Calculated properties

At the r²SCAN+rVV10 level, SnSc2Te [I4_1/amd] shows a shear modulus μ of 38 GPa and a Young's modulus (Y) of 95 GPa.
At the HSE06 level, SnCu4S4 [Pnma] shows a calculated band-gap energy of 0.6 eV. Measurements on it find a band gap of 0.92 eV (orthorhombic room-temperature phase, powder, 300 K, diffuse reflectance spectroscopy).
At the HSE06 level, ULi4O5 [I4/m] shows a calculated lowest direct bandgap of 4.11 eV.
At the r²SCAN level, Au2Co2Ta3 [I4/mmm] shows a density of 15.87 g/cm^3, an energy relative to competing phases of 35 meV atom⁻¹, an atomisation energy per atom of 5.86 eV atom⁻¹ and a density of states at the Fermi energy of 0.53 per eV per atom.
According to r²SCAN+rVV10, Mg2Ca7Sb2Te6 [P-3m1] has a density of 4.23 g/cm^3, an energy relative to competing phases of 4 meV atom⁻¹ and an atomisation energy per atom of 3.95 eV atom⁻¹.
At the r²SCAN+U level, wolframite-type iron(II) tungstate shows a density of 7.46 g/cm^3 and an energy relative to competing phases of -78 meV atom⁻¹. Experiment gives FeWO4 (P2/c) a density of 7.51 g/cm³ (ferberite).
According to HSE06, MgAl2O4 (magnesium aluminum oxide) [R3m] has a calculated lowest direct bandgap of 7.05 eV, a density of 3.58 g/cm^3 and an energy relative to competing phases of 9 meV atom⁻¹. As measured, MgAl2O4 (spinel, Fd-3m) has a density of 3.55 g/cm³.
According to r²SCAN+rVV10, the (0001) surface of Na4Zr4In3N2 [P3m1] has a specific surface energy of 0.4 J/m2.
According to HSE06, Ag2GeS2 [C2/m] has a formation energy per atom of -0.2 eV atom⁻¹.
At the r²SCAN level, V3Se3S [P2_1/m] shows a density of 4.82 g/cm^3, an energy relative to competing phases of 60 meV atom⁻¹, an atomisation energy per atom of 4.56 eV atom⁻¹ and a density of states at the Fermi energy of 0.24 per eV per atom.
At the r²SCAN level, W3C2 [P6_3/mmc] shows a shear modulus μ of 157 GPa and a Young's modulus (Y) of 412 GPa.
At the Slack's formula on r²SCAN+rVV10's elastic constants level, Rh2Ge3Te3 [R-3] shows a phonon thermal conductivity at T = 300 K (Slack model) of 5.6 W/m-K.